Calculated properties

SbF3 [Ama2], at 0.5 GPa
functional: HSE06+D3
theoretical minimum direct band gap: 6.144 eV

half-Heusler IrTiSb, +1.2% axial strain in the [110] direction
functional: hybrid DFT (HSE06)
theoretical minimum direct band gap: 2.480 eV
experimental value: unstrained IrTiSb (F-43m): smallest direct gap 2.4 eV (powder, diffuse reflectance)

AlAs, -0.75% equibiaxial strain in (110)
functional: DFT (PBEsol)
theoretical minimum direct band gap: 1.912 eV
experimental value: unstrained AlAs (F-43m): smallest direct gap 3.02 eV

NaHS [R3m]
functional: hybrid DFT (HSE06)
theoretical minimum direct band gap: 4.377 eV

GaAlBaSe4 [Ama2], +3% axial strain in the [001] direction
functional: DD-RSH-CAM
theoretical minimum direct band gap: 4.078 eV

Li3BrICl [Cc], ε_biax = +1.5% in the (100) plane, all other strains zero
functional: GW (G₀W₀@r²SCAN)
theoretical minimum direct band gap: 6.984 eV

BiBaK [F-43m]
functional: WC
theoretical minimum direct band gap: 1.268 eV

YSF [Pnma]
functional: WC
theoretical minimum direct band gap: 2.825 eV